MACE-MPA-0 (machine-learned potential) predicts that orthorhombic WBi2O6 in Aea2 (-2% (100) biaxial strain) has a volume of 14.2 A^3/atom. Experiment gives unstrained WBi2O6 (Pca21) a volume of 13.55 Å³/atom (diffraction).
SevenNet-l3i5 (machine-learned potential) gives orthorhombic Pt3GeS4 in Pmm2 (remark: doubtful: it relaxed to a cell whose proportions differ from the given one's by over 8%) a volume of 19.4 A^3/atom.